Computed values

rSCAN gives a nanosheet of MoSe2 (molybdenum diselenide) (uniaxial strain ε_yy = +1.2%, y in-plane and ⊥ shortest lattice vector) an electron affinity of 4.16 eV.
DFT (LDA) predicts that KAgBr2 (P-3m1, no. 164) has an effective mass of electrons of 0.27 m₀.
DFT-r2SCAN gives AgCuCo (I4mm) (at 3 GPa) a DOS within ~0.2 eV of E_F of 0.690 states/eV per atom, an average band velocity magnitude at E_F of 3.980 10⁵ m/s, a spin polarization near the Fermi level of -61.02 % and a largest local magnetic moment (spin contribution) of 1.889 Bohr magnetons.
vdW-DF-cx predicts that PbTiSb2 (R3m) (-1.2% uniaxial strain along [0001]) has an E_strained − E_unstrained of 0.234 meV per atom and a uniaxial tensile stress (negative in compression) of -0.092 GPa.
DFT-PBEsol predicts that GeSi2N4 (Cc, no. 9) (under biaxial strain of -0.75% in the (001) plane) has a calculated E_g^dir of 3.571 eV.
DFT-r2SCAN gives rocksalt silver bromide an atomic volume of 24.3 Å³ per atom. Measurements on it find a volume of 24.07 Å³/atom (diffraction).
DFT-HSE06 gives ordered Zr0.8Hf0.2O2 (Immm, no. 71) (pressure: 12 GPa) a calculated E_g^dir of 5.279 eV.
DFT-r2SCAN gives ZrNbSiGe (Pmm2) an atomic volume of 17.4 Å³ per atom.
optB88-vdW gives YLuF6 (P2/m) an effective mass of electrons of 0.55 m₀.
PBE0 predicts that wurtzite Si0.5Ge0.5 (P63mc, no. 186) (under biaxial strain of +2.4% in the (11-20) plane) has a calculated E_g^dir of 1.640 eV.
PW91 gives HfZrSi2O8 (I-4, no. 82) (remark: doubtful: it includes the strain energy of another functional's geometry) a ΔE_f of -3.09 eV per atom.
DFT (LDA) predicts that hcp Tc (P63/mmc) has a DOS within ~0.2 eV of E_F of 1.056 states/eV per atom and an average band velocity magnitude at E_F of 5.162 10⁵ m/s.